Calculated properties

formula; symmetry; case; functional; result; experimental value
MgCdZn2S4; #156; -; r²SCAN; CBM effective mass 0.20 m₀; -
GaAlAsSb; I212121; -; r²SCAN; V/N 25.8 Å^3/atom; -
Al3B5N8; #156; -; r2SCAN+D3(BJ); V/N 10.1 Å^3/atom; -
Al2Te3; -; ultrathin sheet; r²SCAN; valence band maximum below the vacuum level 5.55 eV; -
Heusler FeCo2Ge; Fm-3m; -; RPBE; magnetization M 1.43 μB per atom; saturation moment per atom = 1.435 μB (full-Heusler)
Hg3Zn2CdS3Se3; #157; -; RPBE; CBM effective mass 0.04 m₀; -
CrMoN2; #8; -; GGA-PBE; "near-Fermi-level density of states (DOS, window half-width ≈ 0.2 eV) 0.544 states/eV per atom; mean carrier speed at the Fermi energy 3.859 10⁵ m/s"; -
ordered Na0.5Li0.5S; #194; +1.5% biaxial strain in the (0001) plane; GGA-PBE; "lattice parameter a 4.243 angstrom; c-axis lattice parameter 10.44 angstrom; D_calc 1.918 g cm⁻³; mean nearest-neighbour distance 2.466 angstrom; shortest Li nearest-neighbour distance 2.675 angstrom; longest Li bond length in the first coordination shell 2.675 angstrom"; -